Q: What does HISS give for Sn3TeSe8 in R-3m (+1.5% shear strain between [11-20] and [0001]) (remark: doubtful)?
A: The calculated bandgap is 0.4 eV.

Task: estimate the HLE17 result for B4P2AsSb in #115.
Answer: calculated minimum direct band gap 1.478 eV

Task: estimate the r2SCAN result for AlCa2LiO4 in #121 (remark: doubtful).
Answer: mh* (harmonic average over directions) 6.386 m0

Q: What does r2SCAN give for HgP2 in Pna21 (+1.5% uniaxial strain along [001])?
A: The softest optical mode frequency at q = 0 (negative if unstable) is 41.31 cm-1, the orientationally averaged electronic relative permittivity εr,∞ is 11.66 and the direction-averaged n(0) is 3.414.

Task: estimate the BEEF-vdW result for D022 VPt3 in I4/mmm (+2% biaxial strain in the (100) plane).
Answer: average volume per atom 15 Å³ per atom
Measurements on unstrained VPt3 (I4/mmm) find a volume of 14.36 Å³/atom (diffraction).

Task: estimate the r2SCAN result for MnMgC2O6 in #148 (-0.5% (10-10) biaxial strain).
Answer: net magnetization 0.5 μB/atom

Task: estimate the vdW-DF3-opt1 result for ScAuS2 in R-3m.
Answer: enthalpy of formation -1.3 eV atom⁻¹

Q: What does PET-OMat-S (machine-learned potential) give for CuAg2Mo2 in #107 (12 GPa)?
A: The softest optical mode frequency at q = 0 (negative if unstable) is 87.15 cm-1.

Q: What does r2SCAN give for InTi2O in #194?
A: The enthalpy of formation is -1.4 eV atom⁻¹.

Q: What does r2SCAN give for GaAlB2N4 in Pm (+1.5% biaxial strain in the (010) plane)?
A: The distance from nitrogen to the furthest atom in its first coordination sphere is 1.685 angstrom and the strain component in the direction normal to (010) is -0.616 %.

Q: What does HSE06 give for AlInMn in #131 (remark: not the ground state; doubtful)?
A: The Voigt–Reuss–Hill shear modulus is 31.56 GPa, the E_VRH is 78.26 GPa, the elastic modulus C11 is 105.0 GPa, the elastic modulus C12 is -6.78 GPa, the elastic modulus C13 is 43.56 GPa and the elastic modulus C33 is 95.52 GPa.

Task: estimate the r2SCAN result for LiRbTeBr6 in #149.
Answer: electron effective mass 1.76 m0

Q: What does GAM give for Cu2InGaS4 in I-4 (+1.8% shear strain between [001] and [110])?
A: The elastic strain energy is 0.899 meV atom⁻¹ and the shear stress τ is 0.746 GPa.

Task: estimate the PET-OMAD-S (machine-learned potential) result for AgCu5 in #187.
Answer: softest optical mode frequency at q = 0 (negative if unstable) 48.40 cm-1

Task: estimate the MS0 result for ZnCdMg2Se4 in #160.
Answer: enthalpy of formation -1.0 eV atom⁻¹

Q: What does PBEsol give for MoAlB4 in P6/mmm?
A: The unit cell dimension a is 2.969 angstrom, the lattice parameter c is 6.706 angstrom, the mass per unit volume is 5.390 g/cc, the mean NN distance is 1.942 angstrom, the min. B–1NN distance is 1.714 angstrom and the distance from boron to the furthest atom in its first coordination sphere is 1.714 angstrom.

Q: What does r2SCAN give for SnGe3S2Se2 in #160 (remark: doubtful: it relaxed to a cell whose proportions differ from the given one's by over 8%)?
A: The average volume per atom is 24 Å³ per atom.

Task: estimate the PBEsol result for CdPt5 in #12.
Answer: bulk modulus 244 GPa

Q: What does mBEEF give for CaMn2NAs in Cmcm (remark: not the ground state; doubtful: it includes the strain energy of another functional's geometry)?
A: The enthalpy of formation is -0.6 eV atom⁻¹.

Task: estimate the r2SCAN result for BeNa4As2 in #166 (remark: doubtful).
Answer: ε(0) 9

Q: What does r2SCAN give for V2W4CN in #164 (in the Ti4V2CN lattice)?
A: The D(E) averaged from about 0.2 eV below to about 0.2 eV above EF is 0.891 states/eV per atom.

Q: What does PBEsol give for BaGaAlSe4 in P4/nbm?
A: The average volume per atom is 28 Å³ per atom.

Q: What does PBEsol give for AlZnAgSc in #216 (ε_biax = +3% in the (001) plane, all other strains zero) (remark: doubtful: the average over energy may be far from the value at the Fermi level itself, and can even change the other way)?
A: The D(E) averaged from about 0.2 eV below to about 0.2 eV above EF is 0.324 states/eV per atom.

Q: What does r2SCAN+SOC give for orthorhombic WP (uniaxially strained by +2% along [100], zero transverse strain)?
A: The D(E) averaged from about 0.2 eV below to about 0.2 eV above EF is 0.403 states/eV per atom, the elastic strain energy is 5.858 meV atom⁻¹ and the axial stress under uniaxial loading (tensile positive) is 6.171 GPa.

Q: What does SevenNet-l3i5 (machine-learned potential) give for TaMoCo4 in F-43m?
A: The polycrystalline longitudinal sound velocity is 5.542 km s⁻¹, the vt (polycrystal) is 2.867 km s⁻¹ and the Debye temperature from elastic wave velocities is 413.0 K.

Q: What does rVV10 give for ZrHf2Se2Te4 in #156 (remark: without LO-TO splitting)?
A: The top zone-centre optical mode is 222 cm-1.

Task: estimate the LDA result for NiYB2 in #38.
Answer: average volume per atom 13 Å³ per atom

Task: estimate the r2SCAN result for Ga7P2As5 in #160 (remark: doubtful).
Answer: c-axis component of the lattice thermal conductivity tensor at 300 K 29.16 W/(m·K)

Task: estimate the r2SCAN result for Cd4HgSeTe4 in #160 (+0.75% (0001) biaxial strain) (remark: without LO-TO splitting).
Answer: top zone-centre optical mode 180 cm-1

Q: What does WC give for MnCoZn4 in P4/mmm (-3% uniaxial strain along [100])?
A: The D(E) averaged from about 0.2 eV below to about 0.2 eV above EF is 0.600 states/eV per atom, the near-EF spin polarization is -41.37 % and the largest local magnetic moment (spin contribution) is 2.522 Bohr magnetons.

Q: What does HSE06 give for Ag3La2Ba in #123?
A: The calculated bandgap is 0.0 eV.

Q: What does WC give for Fe2C in #140 (remark: doubtful: it includes the strain energy of another functional's geometry)?
A: The enthalpy of formation is 0.3 eV atom⁻¹.
In the lab, Fe2C (phase not stated) shows a formation enthalpy of 4.93 kcal/mol (298 K).